DFT results

crystal	space group	case	method	remark	result	measured
BiSBr	-	2D sheet	hybrid DFT (HSE06)	-	EA 4.9 eV	-
Hf3TaC4	Pm-3m	-	MACE-MPA-0 (machine-learned potential)	-	isotropic shear modulus μ (Hill approximation) 223.3 GPa; VRH-averaged elastic modulus E 540.0 GPa; c11 634.4 GPa; c12 147.0 GPa; c44 210.6 GPa; ν_VRH 0.209	-
PdCoOS	#160	uniaxially strained by +2.4% along [0001]	DFT (r2SCAN)	doubtful	DOS near EF (about ±0.2 eV) 0.280 states/eV per atom	-
Ge₃Sn₃Si₂	#8	4.5 GPa	DFT (PBE)	-	longest Sn bond length in the first coordination shell 2.820 Å; volume change -7.502 %	-
Ba₃HfTi₂O₉	#123	+2% axial strain along [001] at fixed cross-section	DFT (PBE)	-	theoretical lowest direct bandgap 1.891 eV	-
Pb₃HfZr₂O₉	#123	-	DFT (PBE)	doubtful	hole effective mass mh* harmonically averaged over directions 1.764 m_0	-
GeSSe	P3m1	-	DFT (LDA)	-	isotropic shear modulus μ (Hill approximation) 18.14 GPa; VRH-averaged elastic modulus E 47.74 GPa; c11 113.6 GPa; c12 64.76 GPa; c13 22.23 GPa; c33 34.87 GPa	-
AlN	#225	-	HSE06@PBE	-	theoretical lowest direct bandgap 7.116 eV	AlN (F-43m): smallest direct gap = 5.93 eV (film, spectroscopic ellipsometry)
half-Heusler YNiBi	#216	biaxially strained by +1.5% in the (001) plane	hybrid DFT (HSE06)	-	theoretical energy band gap 0.2 eV	-
NbVO5	Pmn21	-3% uniaxial strain along [010]	DFT (r2SCAN)	-	mean atomic volume 13 Å3/atom	-
Zr₅C₂N₃	#166	-	PET-MAD-S 1.6 (machine-learned potential)	without LO-TO splitting	maximum zone-center phonon frequency (no LO-TO splitting) 564 1/cm	-
Mo₂SSeTe₂	#156	biaxially strained by +2% in the (0001) plane	r²SCAN+rVV10	doubtful: two programs disagree under rev-vdW-DF2	lattice constant c 13.36 Å; relative change in the (0001) interplanar spacing -0.982 %	-
ZrTiO₄	#7	biaxially strained by -3.6% in the (010) plane	DFT (LDA)	-	hole effective mass mh* harmonically averaged over directions 1.520 m_0; energy difference ΔE with respect to the unstrained lattice 24.57 meV/atom	-
MnO2	Pnnm	+2% uniaxial strain along [001]	DFT (PBEsol)	-	mean atomic volume 9 Å3/atom	unstrained MnO2 (P42/mnm): volume = 9.24 Å³/atom (diffraction)
hexagonal diamond Si	#194	-	GFN1-xTB (tight binding)	-	isotropic shear modulus μ (Hill approximation) 44.82 GPa; VRH-averaged elastic modulus E 113.9 GPa; c11 151.0 GPa; c12 53.51 GPa; c13 41.50 GPa	Si (Fd-3m): shear modulus = 63.7 GPa (300 K, sqrt(C44(C11-C12)/2) from single-crystal constants); Si (phase not stated): Young's modulus = 160 GPa (polycrystal, microscale structure)
Mo₄S₃Se₂Te₃	#156	-	DFT (r2SCAN)	doubtful: it includes the strain energy of another functional's geometry	enthalpy of formation -0.6 eV per atom	-
hexagonal close-packed Lu	-	-	MACE-MPA-0 (machine-learned potential)	without LO-TO splitting	maximum zone-center phonon frequency (no LO-TO splitting) 71 1/cm	-
Si₃Ge	#156	1.5 GPa	MACE-MPA-0 (machine-learned potential)	-	mean atomic volume 21 Å3/atom	-
GaAlN₂	#115	-	PET-MAD-S 1.6+D3(BJ) (machine-learned potential)	-	mean atomic volume 11 Å3/atom	-
SiGe	#51	biaxially strained by -2% in the (100) plane	DFT (LDA)	-	energy difference ΔE with respect to the unstrained lattice 10.45 meV/atom; mean in-plane stress (negative in compression) -4.152 GPa	-
BiSbSeTe₂	#160	-	GW (G₀W₀@PBEsol)	doubtful: the gap is so narrow that the bands may be crossed or inverted	theoretical lowest direct bandgap 0.086 eV	-
dhcp Cu	-	-	DFT (PBEsol)	-	ρ 9.213 g/cm³; average nearest-neighbor distance ⟨dNN⟩ 2.524 Å; cell parameter a 2.524 Å; lattice constant c 8.301 Å; Cu-site bond length averaged over the 12 nearest neighbours 2.530 Å	Cu (phase not stated): density = 9000 kg/m³ (150 K)
TiVO₄	#7	-	DFT (PBEsol)	doubtful: the average over energy may be far from the value at the Fermi level itself, and can even change the other way	spin polarization P close to the Fermi level 82.31 %	-
Li₂SrTaNbO₇	#123	-	DFT (PBEsol)	-	enthalpy of formation -2.8 eV per atom	-
Mo3WS8	P-6m2	-	PBE+D3(BJ)	-	theoretical energy band gap 0.8 eV	-
In₂GaAlS₆	#146	-	DFT (PBEsol)	-	ρ 4.404 g/cm³; average nearest-neighbor distance ⟨dNN⟩ 2.418 Å; cell parameter a 6.328 Å; lattice constant c 16.92 Å; S-site bond length averaged over the 4 nearest neighbours 2.534 Å	-
Cd₂BiCl	#160	-	DFT (PBE)	-	ρ 5.319 g/cm³; average nearest-neighbor distance ⟨dNN⟩ 2.849 Å; cell parameter a 4.888 Å; Cd-site bond length averaged over the 4 nearest neighbours 2.905 Å	-
SnW₃Se₆Te₂	#6	-	PBE+D3(BJ)	-	mean atomic volume 23 Å3/atom	-
VW₄N₅	#187	biaxially strained by -1.5% in the (0001) plane	PET-OMAD-S (machine-learned potential)	-	mean atomic volume 10 Å3/atom	-
Rb2AgI3	P-3m1	on the lattice of K2AgI3	DFT (r2SCAN)	doubtful	hole effective mass mh* harmonically averaged over directions 1.885 m_0	-
Ga₂AlAs₃	#156	P3m1-ordered, unlike-pair fraction 33%	RPBE	doubtful: it includes the strain energy of another functional's geometry	total energy with respect to the P3m1 configuration with 17% unlike-atom pairs 0.526 meV/atom	-
clinocervantite (SbO₂)	-	uniaxially strained by -1.5% along [100]	DFT (PBEsol)	without LO-TO splitting	maximum zone-center phonon frequency (no LO-TO splitting) 759 1/cm	-